First-principles data

Task: estimate the r²SCAN result for monoclinic MnAs8Te (Pc).
Answer: crystal density 5.06 g cm⁻³ and cohesive energy 2.92 eV/atom

Task: estimate the GGA-PBE result for NbRh3 (Pm-3m).
Answer: average volume per atom 15 Å3/atom
Experiment gives it a volume of 14.34 Å³/atom (diffraction).

Task: estimate the r²SCAN result for tetragonal strontium titanium bismuth oxide SrTi2Bi2O (P4/mmm).
Answer: average volume per atom 23 Å3/atom

Q: What does r²SCAN give for orthorhombic rubidium manganese telluride Rb2MnTe2 (Ibam)?
A: The crystal density is 4.00 g cm⁻³, the decomposition energy ΔE_d (compound minus competing phases) is -38 meV per atom and the cohesive energy is 2.95 eV/atom.

Task: estimate the r2SCAN+rVV10 result for tetragonal ordered Ba1.5Ca0.5AuBi (P42/mcm).
Answer: incompressibility 36 GPa

Task: estimate the r2SCAN+U result for Dy2NiO4 (Cmce).
Answer: formation energy from the elements -3.1 eV/atom

Q: What does r²SCAN give for trigonal intermetallic Gd3MgPtAu (P3m1)?
A: The largest atomic magnetic moment is 7.21 Bohr magnetons, the saturation magnetization is 1.80 T, the unsigned degree of spin polarisation at E_F is 16 % and the FM stabilisation energy against the most favourable competing order is 1 meV per magnetic atom.

Task: estimate the r²SCAN result for Ba5O2(O2)3 (I4/mmm).
Answer: formation energy from the elements -2.3 eV/atom

Task: estimate the r2SCAN+U result for Mn3O4 (Cmmm).
Answer: formation energy from the elements -1.9 eV/atom
Experiment gives Mn3O4 (I41/amd) a formation enthalpy of -1387.8 kJ/mol (298 K).

Q: What does r2SCAN+U give for La4CuCoO8 (C2/m)?
A: The crystal density is 6.94 g cm⁻³ and the decomposition energy ΔE_d (compound minus competing phases) is 22 meV per atom.

Q: What does r²SCAN give for hexagonal GdOF (P63/m) (remark: the magnetic order is undecided)?
A: The largest atomic magnetic moment is 6.81 Bohr magnetons, the saturation magnetization is 0.00 T and the FM stabilisation energy against the most favourable competing order is -1 meV per magnetic atom.

Task: estimate the HSE result for Ag2SnSe3 (Cmc21).
Answer: computed band gap E_g 0.7 eV
Experimentally, Ag2SnSe3 (phase not stated) has a band gap of 0.84 eV (77 K, photoelectric gap, photoconductivity).

Q: What does r²SCAN give for monoclinic cesium gadolinium indium oxide Cs2GdInO4 (P21)?
A: The average volume per atom is 23 Å3/atom.

Task: estimate the rev-vdW-DF2 result for rhombohedral ordered CdTe0.6Se0.4 (R3m).
Answer: crystal density 5.61 g cm⁻³ and decomposition energy ΔE_d (compound minus competing phases) 15 meV per atom

Task: estimate the an optimally tuned hybrid result for orthorhombic LiPN2 (Pna21).
Answer: computed band gap E_g 7.3 eV

Q: What does r2SCAN+rVV10 give for tetragonal iron telluride FeTe (I-4m2)?
A: The average volume per atom is 28 Å3/atom.
When FeTe (P63/mmc) is measured, the volume is 17.67 Å³/atom (diffraction).

Task: estimate the r2SCAN+U result for FeVO3(OH) (Cc).
Answer: average volume per atom 9 Å3/atom

Q: What does r²SCAN give for monoclinic SrTiGeO5 (Cc)?
A: The total magnetic moment per atom is 0.0 Bohr magnetons per atom.

Q: What does DD-r2SCANH with spin-orbit coupling give for monoclinic barium magnesium chloride Ba2MgCl6 (P21/c)?
A: The computed band gap E_g is 8.8 eV.

Task: estimate the GGA-PBE result for monoclinic gadolinium copper manganese oxide Gd2CuMnO6 (P21/c).
Answer: formation energy from the elements -2.4 eV/atom

Q: What does r²SCAN give for hexagonal tungsten boride WB4 (P63/mmc)?
A: The computed band gap E_g is 0.0 eV.

Task: estimate the r²SCAN result for trigonal rubidium chromium oxide Rb2CrO4 (P-3m1).
Answer: formation energy from the elements -2.1 eV/atom
In the lab, Rb2CrO4 (Pnma) shows a formation enthalpy of -338 kcal/mol (298 K).

Task: estimate the r2SCAN+rVV10 result for monoclinic barium gadolinium chloride Ba2GdCl7 (P21/c).
Answer: incompressibility 36 GPa

Q: What does r²SCAN give for PbBiO(AsO4) (C2/m)?
A: The crystal density is 7.87 g cm⁻³, the decomposition energy ΔE_d (compound minus competing phases) is 7 meV per atom and the cohesive energy is 4.19 eV/atom.